Simulation summary

ScCu2TaO6 (R3) / r2SCAN / net spin moment 0.0 μ_B/atom
hcp Ru (P63/mmc), -1.6% isotropic strain within the (0001) plane / MS-PBEl / mean atomic volume 13 Å³/atom [measured: unstrained Ru (P63/mmc): volume = 13.55 Å³/atom (diffraction)]